PBE gives GaN$_2$Y (space group R-3m, no. 166) (cell parameters taken from YInN$_2$) (remark: without LO-TO splitting) a top optical phonon of 481 cm-1.
PBEsol predicts that Si2CGe (space group R3m) has a lattice constant a of 3.349 Å, a lattice constant c of 18.24 Å, a density of 3.960 g/cm³ and a mean distance to the nearest neighbour of 2.031 Å.
When GaN (P63mc) is measured, the band gap is 3.39 eV (300 K). r2SCANh predicts that gallium mononitride (GaN) has a computed band gap of 3.07 eV.
PBEsol predicts that ordered Ga$_{0.5}$Al$_{0.5}$N (space group Pm, no. 6) has a volume of 8.9 Å³/atom.
r2SCAN gives Pb2NbTiO6 (space group P4/mmm) (+3% uniaxial strain along [110]) a density of states within about 0.2 eV of the Fermi level of 0.239 states/eV per atom, a spin polarisation near the Fermi level of 25.51 % and a largest spin moment on one atom of 0.396 μB.
revPBE predicts that TaMoS4 (space group P-6m2) has a density of states within about 0.2 eV of the Fermi level of 0.388 states/eV per atom.
PBEsol predicts that CrN$_3$NbTi (space group P3m1, no. 156) ((11-20) in-plane biaxial strain of +2%, no out-of-plane cell relaxation) has a mean distance to the nearest neighbour of 2.105 Å, a shortest distance from N to its first shell of neighbours of 2.069 Å and a longest distance from N to its first shell of neighbours of 2.223 Å.
In experiments on unstrained MgO (Fm-3m), the volume is 9.33 Å³/atom (298 K, diffraction). PBE predicts that wurtzite magnesium monoxide (+1.5% equibiaxial strain in (0001)) has a volume of 12.2 Å³/atom.